First-principles data

Compound, Symmetry, Case, Method, Atomic volume [Å3/atom], experiment
Mo₃RhPt₂, No. 123, -, r2SCAN, 14.9, -
Al2GeSe, I-42d, -, r2SCAN, 23.7, -
LiMg₃La₂Pd₄, No. 21, -, PBEsol, 20.4, -
Ga₂AlPAs₂, No. 119, -, r²SCAN0, 21.6, -
GaNbO₄, No. 13, -, r2SCAN, 10.6, GaNbO4 (C2): volume = 12.59 Å³/atom (diffraction)
FrBr₂, No. 12, -, HSE06, 50.5, -
BaMgGe, No. 216, -, PBEsol, 31.5, BaMgGe (P4/nmm): volume = 28.42 Å³/atom (diffraction)
Al2Tl2SSe3, P3m1, -, HSE06, 23.0, -
CdIrNiPb, No. 216, -, r2SCAN, 16.9, -
TeSbI, No. 156, -, r²SCAN+rVV10, 36.5, TeSbI (C2/m): volume = 34.63 Å³/atom (diffraction)
SrCaPtAg, No. 5, -, AM05, 25.6, -
PbZn₃TeSSe₂, No. 8, -, PBEsol, 25.1, -
PtPd₂Mg, No. 123, -, WC, 15.0, -
ZnTiO₃, No. 36, uniaxial strain ∥ [010]: +1.5%, SevenNet-0+D3(BJ) (machine-learned potential), 10.7, -
GaAl₂P₂As, No. 44, -, r2SCAN, 21.2, -
HfTiN₂O, No. 107, -, HSE06, 15.6, -
Nb3Mo4Cu, I4/mmm, -, r2SCAN, 16.1, -
SO₂, No. 41, 3 GPa, r²SCAN+D3(BJ), 14.7, "SO2 (Aea2) at ambient pressure: volume = 18.45 Å³/atom (143 K, diffraction)"
LiTlO, No. 166, -, r²SCAN+rVV10, 15.1, -
RbBrF₂, No. 166, -2.25% (0001) biaxial strain, r²SCAN+D3(BJ), 26.1, -
Mg3BN3, P4/mmm, at 8 GPa, MS-PBEl, 10.2, Mg3BN3 (P63/mmc) at ambient pressure: volume = 12.46 Å³/atom (diffraction)
AlTe, No. 166, -1.5% (0001) biaxial strain, PBEsol+D3, 29.3, -
B2Cl3I3, P-6, at 1 GPa, HSE06+D3, 32.8, -
RhNiHg2, P4/mmm, -, LDA, 15.4, -
Nb₅In, No. 123, -, PBEsol, 18.1, -
Cs₂SeI₄, No. 139, +2.4% (001) biaxial strain, r2SCAN, 54.3, -
Sc2Te3, C2/c, -, PBEsol, 28.7, "Sc2Te3 (Fddd): volume = 29.41 Å³/atom (298 K, diffraction)"
K₂HgSiSe₄, No. 121, uniaxial strain ∥ [001]: -2.4%, PET-MAD-S 1.6 (machine-learned potential), 27.1, -
BeCd4Se2Te3, Cm, -, HSE06, 29.8, -
chalcopyrite AgInSe₂, No. 122, -, LDA, 27.2, volume = 27.00 Å³/atom (diffraction)
Sc₂HfInC, No. 123, -, LDA, 17.5, -
SiSeS, P2/m, -, vdW-DF-C09, 19.6, -